Cr1 Mo1 O6 V2 (R3, rhombohedral), In substitutional on Mo (In_Mo), 1 of 4 replaced by r2SCAN (remark: not the ground state; doubtful) → net spin magnetisation per cell 19 μ_B, maximum atom-resolved spin moment 2.506 μ_B
W2Pt4Ni3, (100) film, about 8 Å thick (on the ordered crystal's own axes), with Co for the outermost Ni by HSE03 → electronic density of states near the Fermi level (within about 0.2 eV) 0.444 states/eV per atom, electron spin polarization in an energy window around EF -13.07 %, maximum atom-resolved spin moment 2.123 μ_B
Ge1 Hf2 O8 Si1 (Cmm2, orthorhombic), Zr substitutional on Hf (Zr_Hf) (site 1 of 2), 1 of 8 replaced by PBEsol → lattice parameter a 6.431 Å, lattice parameter b 6.472 Å, unit-cell edge length c 6.055 Å, mean dopant–neighbour distance over the 6 closest atoms 2.074 Å, relative variation of the volume per atom 0.127 %
Pb7 S3 Se4 (C2/m, monoclinic), Cl substitutional on S (Cl_S) (site 1 of 2), 1 of 9 replaced by PBEsol → substitutional energy -0.25 eV
I1 O1 Pu1 (P4/nmm, tetragonal) by HSE06 → magnetization M 1.67 μB per atom
S6 Sn5 (C2/m, monoclinic), (110) surface plane, film thickness 11.8 Å by HISS (remark: doubtful: the cells may differ in a second way, such as a distortion that only some of them made, so their differences needn't come from the stated change) → ionization energy 5.74 eV
Cd1 Se6 Sn5 (C2/m, monoclinic) by r2SCAN (remark: doubtful: the gap is so narrow that the bands may be inverted) → mh* (harmonic average over directions) 0.157 m0
zinc-blende MgSe (F-43m), Rh substituting for Mg, 3.7% Rh by HSE06 → calculated maximum gap around the Fermi energy 2.166 eV, calculated E_LUMO − E_HOMO 2.166 eV, net spin magnetisation per cell 3 μ_B, maximum atom-resolved spin moment 1.946 μ_B [experimental value: undoped MgSe (zinc blende, F-43m): band gap = 4.05 eV (300 K)]
Al1 Y4 Zn1 (P4/mmm, tetragonal), (101) surface plane, film thickness 10.1 Å by mBEEF → electronic density of states near the Fermi level (within about 0.2 eV) 1.171 states/eV per atom
uranous-uranic oxide (Cmmm, orthorhombic), (100) surface plane, film thickness 3.5 Å by HSE06 (remark: doubtful) → calculated VBM–CBM gap 1.40 eV [experimental value: U3O8 (Amm2): band gap = 1.89 eV (film, UV-vis spectroscopy)]
Au1 Ca1 P1 (P63/mmc, hexagonal), Sn substitutional on P (Sn_P), 1 of 8 replaced by HSE06 (remark: doubtful) → net spin magnetisation per cell 0.000 μ_B, maximum atom-resolved spin moment 0.000 μ_B
Mg1 Ru2 Sc3 (P4/mmm, tetragonal), (110) surface plane, film thickness 9.1 Å by HISS → work function φ 3.83 eV